First-principles data

Q: What does B3LYP give for CsTmZnTe3 [Cmcm, #63]?
A: The atomic volume is 39.0 Å³/atom.
Measurements on CsTmZnTe3 (Cmcm) find a volume of 34.86 Å³/atom (153 K, diffraction).